According to PET-OMat-S (machine-learned potential), Zn6S5Te (P3m1) (remark: without LO-TO splitting) has a highest-frequency Γ mode without LO–TO splitting of 328 cm^-1. According to SevenNet-0 (machine-learned potential), orthorhombic In4AlP3Sb2 (Imm2) (remark: without LO-TO splitting) has a highest-frequency Γ mode without LO–TO splitting of 336 cm^-1. According to LDA, AuAgF6 (P312) (remark: without LO-TO splitting) has a highest-frequency Γ mode without LO–TO splitting of 575 cm^-1. According to rVV10, ZrPtS3Te (P3m1) (+1% biaxial strain in the (0001) plane, other dimensions held) (remark: without LO-TO splitting) has a highest-frequency Γ mode without LO–TO splitting of 295 cm^-1. At the r2SCAN level, orthorhombic FeNi4 (Immm) (under biaxial strain of +1.5% in the (100) plane) (remark: without LO-TO splitting) shows a highest-frequency Γ mode without LO–TO splitting of 265 cm^-1. At the r2SCAN level, tetragonal Y3AgGa2 (P4/mmm) (remark: without LO-TO splitting) shows a highest-frequency Γ mode without LO–TO splitting of 165 cm^-1. According to PET-MAD-S 1.6 (machine-learned potential), tetragonal TaNi (P4/nmm) (under biaxial strain of -0.75% in the (001) plane) (remark: without LO-TO splitting) has a highest-frequency Γ mode without LO–TO splitting of 232 cm^-1. At the r2SCAN level, tetragonal Sc2RuPt (P4/mmm) (under biaxial strain of +2% in the (100) plane) (remark: without LO-TO splitting) shows a highest-frequency Γ mode without LO–TO splitting of 316 cm^-1. According to LDA, delafossite silver gallium oxide (R-3m) (remark: without LO-TO splitting) has a highest-frequency Γ mode without LO–TO splitting of 675 cm^-1. When AgGaO2 (R-3m) is measured, the highest zone-centre phonon is 674 cm⁻¹ (3-layer polytype, powder, Raman). At the r2SCAN level, rhombohedral MgCdPd3Si (R3m) (uniaxial strain ε = +0.8% along [1-100]) (remark: without LO-TO splitting) shows a highest-frequency Γ mode without LO–TO splitting of 350 cm^-1. At the r2SCAN+D3(BJ) level, SnPtS2TeSe (C2/m) (+1.2% uniaxial strain along [010]) (remark: without LO-TO splitting) shows a highest-frequency Γ mode without LO–TO splitting of 312 cm^-1. According to HSE06, monoclinic Mg2SnS3O (Cm) (remark: without LO-TO splitting) has a highest-frequency Γ mode without LO–TO splitting of 573 cm^-1.